Within r2SCAN+rVV10, Hg2CdF6 in P-62m is found to have a volume per atom of 12.2 Å³/atom. AcSI in P2₁/c was studied in r²SCAN, where its volume per atom equals 35.1 Å³/atom. PdBr₂ (palladium bromide) in Pnnm was studied in r2SCAN+rVV10, where its volume per atom equals 26.4 Å³/atom. Experiment gives PdBr2 (C2/c) a volume of 27.39 Å³/atom (diffraction). Within r2SCAN+rVV10, tetragonal spinel cadmium manganite is found to have a magnetic moment of 0.00 μB per atom. Within r²SCAN, Na₄Ca₄Al₇F₃₃ in I4/mmm is found to have a volume per atom of 13.3 Å³/atom. MoSi2-type FeAl2 in I4/mmm was studied in GGA-PBE, where its volume per atom equals 12.8 Å³/atom. tetragonal thallium monosulfide in I4/mcm was studied in optB86b-vdW, where its volume per atom equals 26.1 Å³/atom. Experimentally, TlS (I4/mcm) has a volume of 25.76 Å³/atom (diffraction). Ba2FeMoO6 in I4/mmm was studied in r²SCAN, where its formation energy per atom equals -2.57 eV atom⁻¹. bunsenite (nickel(II) oxide) was studied in r2SCAN+U, where its mass per unit volume equals 6.78 g/cm³ and its E_compound − E_competing phases equals -140 meV atom⁻¹. Measurements on it find a density of 6.67 g/cm³ (bunsenite). MnP (manganese phosphide) in P6̄m2 was studied in r²SCAN, where its formation energy per atom equals -0.40 eV atom⁻¹. Measurements on MnP (Pnma) find a formation enthalpy of -27 kcal/mol (298 K). Ag₂PdBr₄ in C2/m was studied in r2SCAN+rVV10, where its magnetic moment equals 0.00 μB per atom. CsLi₂BP₂ in I4/mmm was studied in HSE, where its calculated band gap equals 2.45 eV.